Calculated properties

crystal; symmetry; system; theory; remark; result; experimental value
Zn₃Se₂Te; I4̄m2; -; r2SCAN; -; "lattice constant a 4.121 Å; lattice constant c 17.38 Å"; -
HfSe₃; -; two-dimensional (2D) nanosheet; r2SCAN; -; "lattice constant a 3.744 Å; lattice constant b 5.456 Å; height between the outermost atoms 6.165 Å"; -
SrY₄Se₅; C2/m; -; r2SCAN; -; "lattice constant a 13.73 Å; lattice constant b 4.129 Å; lattice constant c 10.14 Å; density 5.562 g/cm³; mean distance to the nearest neighbour 2.865 Å; β of the conventional cell 119.5 °"; -
HfSn₃S₃Se₅; P3m1; -; rVV10; -; "lattice constant a 3.831 Å; lattice constant c 24.14 Å"; -
Ba2MoO4; I4/mmm; -; r2SCAN; -; "lattice constant a 3.989 Å; lattice constant c 13.63 Å"; -
BaSn5Te6; C2/m; -; r2SCAN; -; "lattice constant a 8.024 Å; lattice constant b 13.77 Å; lattice constant c 7.950 Å"; -
Ni₄Cu₃; I4/mmm; -; r2SCAN; -; "lattice constant a 2.482 Å; lattice constant c 24.74 Å; density 9.271 g/cm³; mean distance to the nearest neighbour 2.448 Å; shortest distance between two atoms 2.423 Å"; -
Co₃Ag₂; P3m1; Ni-for-Co substitution (Ni_Co) (site 5 of 6), 5.56% Ni substitution; r2SCAN; -; "lattice constant a 2.680 Å; lattice constant c 21.76 Å; mean distance from the doped site to its 12 nearest neighbours 2.628 Å; change in volume per atom 0.045 %"; -
21R-SiC; R3m; Sn-for-Si substitution (Sn_Si) (site 1 of 7), 14.3% Sn substitution; HSE06; -; "lattice constant a 3.143 Å; lattice constant c 54.18 Å; mean distance from the doped site to its 4 nearest neighbours 2.074 Å; change in volume per atom 7.329 %"; -
Sn₂GeS₆; C2/m; -; rev-vdW-DF2; -; "lattice constant a 6.245 Å; lattice constant b 3.606 Å; lattice constant c 17.51 Å; density 4.231 g/cm³; mean distance to the nearest neighbour 2.543 Å; mean distance from Ge to its 6 nearest neighbours 2.485 Å"; -
stannite Cu2CdSiTe4; I-42m; -; PBEsol; -; "lattice constant a 6.090 Å; lattice constant c 11.76 Å; density 5.922 g/cm³; mean distance to the nearest neighbour 2.578 Å; shortest distance between two atoms 2.543 Å"; a = 6.11 Å (tetragonal), density 5.8811 g/cm³ (tetragonal, calculated from X-ray cell)
Hf₂ZrVN₄; R3m; Ti-for-Hf substitution (Ti_Hf) (site 2 of 2), 1/8 substitution; PBEsol; doubtful: the cells may differ in a second way, such as a distortion that only some of them made, so their differences needn't come from the stated change; "lattice constant a 3.131 Å; lattice constant c 30.22 Å; mean distance from the doped site to its 6 nearest neighbours 2.196 Å; change in volume per atom -0.826 %"; -
Nb₃Te₄; P6₃/m; Cl-for-Te substitution (Cl_Te) (6-fold site), 1/16 substitution; r2SCAN; -; "lattice constant a 10.82 Å; lattice constant c 3.634 Å; mean distance from the doped site to its 6 nearest neighbours 2.957 Å; change in volume per atom -0.574 %"; -
AgIn₅; I4/mcm; Cd-for-In substitution (Cd_In) (9-fold site), 1/20 substitution; r2SCAN; -; "lattice constant a 7.240 Å; lattice constant c 11.36 Å; mean distance from the doped site to its 9 nearest neighbours 3.133 Å; change in volume per atom -0.934 %"; -
2H-AgNiO2; P63/mmc; Mg substituting for Ag, 1 in 8; r2SCAN; -; "lattice constant a 2.941 Å; lattice constant c 12.10 Å; mean distance from the doped site to its 2 nearest neighbours 1.916 Å; change in volume per atom 0.170 %"; -
TaFeB; P31m; P substituting for B (6-fold site), 1 in 9; PBEsol; -; "lattice constant a 5.928 Å; lattice constant c 3.218 Å; mean distance from the doped site to its 6 nearest neighbours 2.258 Å; change in volume per atom 1.976 %"; -
Ti₃Ni₄; R3̄; Zr-for-Ni substitution (Zr_Ni) (8-fold site), 12.5% Zr substitution; r2SCAN; -; "lattice constant a 11.39 Å; lattice constant c 5.101 Å; mean distance from the doped site to its 8 nearest neighbours 2.661 Å; change in volume per atom 6.136 %"; -
Ba₂OsH₆; Fm3̄m; -; HSE06; -; "lattice constant a 8.030 Å; density 6.040 g/cm³; mean distance to the nearest neighbour 1.984 Å; shortest distance between two atoms 1.736 Å"; -
TiPt₂Cu; I4/mmm; Ta-for-Ti substitution (Ta_Ti), 20% Ta substitution; r2SCAN; -; "lattice constant a 3.922 Å; lattice constant c 7.480 Å; mean distance from the doped site to its 12 nearest neighbours 2.738 Å; change in volume per atom 0.809 %"; -
Sn₅Te₇; P3̄m1; Sb-for-Sn substitution (Sb_Sn) (site 3 of 3), 5% Sb substitution; r2SCAN+rVV10; -; "lattice constant a 4.311 Å; lattice constant c 23.72 Å; mean distance from the doped site to its 6 nearest neighbours 3.079 Å; change in volume per atom 0.184 %"; -
CsKZnSn; Amm2; -; r2SCAN; -; "lattice constant a 6.768 Å; lattice constant b 11.55 Å; lattice constant c 8.276 Å"; -
monoclinic Ag₂CO₃; -; Bi-for-Ag substitution (Bi_Ag), 1/12 substitution; PBEsol; -; "lattice constant a 3.309 Å; lattice constant b 9.612 Å; lattice constant c 5.301 Å; mean distance from the doped site to its 3 nearest neighbours 2.414 Å; change in volume per atom 9.931 %"; -
MoAl₄; Cm; Sn-for-Mo substitution (Sn_Mo) (10-fold site), 1/6 substitution; r2SCAN; -; "lattice constant a 5.300 Å; lattice constant b 18.04 Å; lattice constant c 5.062 Å; mean distance from the doped site to its 10 nearest neighbours 2.898 Å; change in volume per atom 1.254 %"; -
α-V₂O₅; Pmmn; Se-for-O substitution (Se_O) (1-fold site), 1/20 substitution; r2SCAN; -; "lattice constant a 3.529 Å; lattice constant b 11.46 Å; lattice constant c 4.948 Å; mean distance from the doped site to its nearest neighbour 2.124 Å; change in volume per atom 12.16 %"; -
LiAlSi2O6; C222; -; r2SCAN; -; "lattice constant a 5.244 Å; lattice constant b 9.072 Å; lattice constant c 5.469 Å"; -
Ba₅P₄; Cmce; -; r2SCAN; -; "lattice constant a 16.63 Å; lattice constant b 8.396 Å; lattice constant c 8.482 Å"; a = 16.521, b = 8.342, c = 8.422 Å (on the paper's own axes)
Fe₄Pt₂Pd₅Ni₅; Cm; -; PBEsol; -; "lattice constant a 10.42 Å; lattice constant b 7.485 Å; lattice constant c 5.223 Å; β of the conventional cell 91.95 °"; -
BaSrCaFeO6; F-43m; -; r2SCAN; -; lattice constant a 8.140 Å; -
Ca3Ag2Zn; P4/mmm; -; r2SCAN; -; "lattice constant a 3.688 Å; lattice constant c 10.96 Å"; -
CaMgGe; P4/nmm; P-for-Ge substitution (P_Ge), 1/8 substitution; r2SCAN; -; "lattice constant a 4.380 Å; lattice constant c 7.293 Å; mean distance from the doped site to its 9 nearest neighbours 3.007 Å; change in volume per atom -1.158 %"; -
Heusler ScPd₂In; -; Ni-for-Pd substitution (Ni_Pd), 1/16 substitution; r2SCAN; -; "lattice constant a 6.516 Å; mean distance from the doped site to its 8 nearest neighbours 2.773 Å; change in volume per atom -0.765 %"; -
ZnSb₂; P2₁/c; -; HSE06; -; "lattice constant a 10.18 Å; lattice constant b 8.532 Å; lattice constant c 8.882 Å; density 5.451 g/cm³; mean distance to the nearest neighbour 2.659 Å; β of the conventional cell 102.6 °"; -